We ran EAM (force field) on Ni5 Pt1 (Pmmm) and found that its cell volume per atom is 11 Å3/atom.
We ran MEAM (force field) on L12 AlFe3 and found that its cell volume per atom is 12 Å3/atom.
When B3 In1 P2 Sb2 (Pm) is calculated with PET-OMat-S (machine-learned potential), the cell volume per atom is 18 Å3/atom.
When ordered Zn0.5Cd0.5Te (P-4m2) is calculated with DFT (PBEsol), the cell volume per atom is 31 Å3/atom.
We ran DFT-LDA on Nb (Im-3m) and found that its cell volume per atom is 17 Å3/atom. As measured, it has a volume of 17.98 Å³/atom (diffraction).
When Al1 Ga1 In2 N6 Sc2 (Cm) is calculated with PET-MAD-S 1.6+D3(BJ) (machine-learned potential), the cell volume per atom is 11 Å3/atom.
When CaPbGe (F-43m) is calculated with r2SCAN meta-GGA, the cell volume per atom is 30 Å3/atom.
When CuAu-ordered GaAs0.5P0.5 (P-4m2) is calculated with PET-MAD-S 1.6 (machine-learned potential), the cell volume per atom is 22 Å3/atom.
When L10 FeNi is calculated with EAM (force field), the cell volume per atom is 11 Å3/atom. Measurements on it find a volume of 11.49 Å³/atom (diffraction).
We ran MACE-MPA-0 (machine-learned potential) on Co3 Ge1 Hf1 Si3 Ti1 (Pm) (remark: doubtful: it relaxed to a cell whose proportions differ from the given one's by over 8%) and found that its cell volume per atom is 14 Å3/atom.
When Bi1 Mn1 Sb1 Te4 (R3m) is calculated with PET-OMat-S+D3(BJ) (machine-learned potential), the cell volume per atom is 30 Å3/atom.
When N2 Ta1 Ti1 (P4/mmm) is calculated with SevenNet-0 (machine-learned potential), the cell volume per atom is 10 Å3/atom.